First-principles data

Mn4P (Pm-3m) / PBE (remark: not the ground state) / density of states within about 0.2 eV of the Fermi level 0.845 states/eV per atom / spin polarisation near the Fermi level -6.17 % / shear modulus (Hill average) 32.77 GPa / Young's modulus (Hill average) 86.02 GPa / elastic constant C11 182.9 GPa / elastic constant C12 23.12 GPa
D023 HfAl₃, 2.5 GPa / r²SCAN / density of states within about 0.2 eV of the Fermi level 0.269 states/eV per atom / melting point 1946 K; vs lab value: HfAl3 (I4/mmm) at ambient pressure: melting point 1863 K (assessed phase diagram)
ReNiGe (F-43m) / PBE / density of states within about 0.2 eV of the Fermi level 1.512 states/eV per atom / mean Fermi velocity 1.618 10⁵ m/s / spin polarisation near the Fermi level -35.42 % / largest spin moment on one atom 0.706 μB
hexagonal Co₂Ge, 5 GPa / LDA / density of states within about 0.2 eV of the Fermi level 1.049 states/eV per atom
Sn₇C (Amm2, #38) / r²SCAN / density of states within about 0.2 eV of the Fermi level 0.260 states/eV per atom
PdPb₂ (I4/mcm, #140), uniaxially strained by -1.5% along [001] / PBEsol / density of states within about 0.2 eV of the Fermi level 0.504 states/eV per atom
Ga₃PSb₂ (P3m1, #156) / SCAN / density of states within about 0.2 eV of the Fermi level 0.046 states/eV per atom
InNbS3, sheet, -0.75% biaxial strain in its plane / PBEsol+SOC (remark: doubtful) / density of states within about 0.2 eV of the Fermi level 0.371 states/eV per atom
AgIn₂Sn₂ (I4mm, #107) / r²SCAN (remark: doubtful: this method may have relaxed the cell to another structure than the given one) / density of states within about 0.2 eV of the Fermi level 0.440 states/eV per atom
AlBNSb (P3m1, #156) / LDA / density of states within about 0.2 eV of the Fermi level 0.105 states/eV per atom
ZrNbMo2N4 (P2/m), -1.5% biaxial strain in the (001) plane / r²SCAN / density of states within about 0.2 eV of the Fermi level 0.297 states/eV per atom / energy relative to the unstrained cell 9.598 meV/atom / mean in-plane stress, positive in tension -9.926 GPa
Pd₃Fe (Pm-3m, #221), lattice parameters set to Co₃Fe values / LDA / density of states within about 0.2 eV of the Fermi level 1.104 states/eV per atom / mean Fermi velocity 3.102 10⁵ m/s / spin polarisation near the Fermi level -45.34 % / largest spin moment on one atom 2.620 μB; vs lab value: unstrained Pd3Fe (ordered AuCu3 type, Pm-3m): ordered moment 2.73 μB (for Fe)